Simulation summary

Cr4N in Cmmm, orthorhombic (under 5 GPa) was studied in HSE06, where its calculated band gap equals 0.0 eV.
Pt10SnGe in P-1 was studied in HSE06, where its calculated band gap equals 0.0 eV.
Experimentally, Al0.5In0.5P (alloy, F-43m) has a smallest direct gap of 2.69 eV (film, 5 K). Within rev-vdW-DF2, CuPt-ordered InAlP2 is found to have a calculated band gap of 1.3 eV.
CaCuN in P42/mmc, tetragonal was studied in r2SCANh, where its calculated band gap equals 1.2 eV.
tetragonal PbTiO3 in P4mm (+4.5% biaxial strain in the (110) plane) was studied in r2SCANh, where its calculated band gap equals 2.8 eV.
In3Ga3P4Sb2 in P3m1, trigonal ([11-20], [1-100] shear strain component = +3%) was studied in HISS+SOC, where its calculated band gap equals 0.0 eV.
Ag3Te2 in P-3m1 was studied in r2SCAN+D4, where its calculated band gap equals 0.0 eV.
AgBrCl in P21/m, monoclinic was studied in vdW-DF3-opt2, where its calculated band gap equals 0.0 eV.
Within rVV10, Hf2TiS5Se in Cm, monoclinic (+4.5% strain along [100], no Poisson relaxation) is found to have a calculated band gap of 0.4 eV.
Within RS-DDH, Mg3CdO4 in Imm2, orthorhombic is found to have a calculated band gap of 4.3 eV.
Within r2SCAN+D3(BJ)+SOC, Mg3Zn5S8 in P3m1 is found to have a calculated band gap of 2.9 eV.
BaCuSn3 in I4mm was studied in HISS, where its calculated band gap equals 0.0 eV.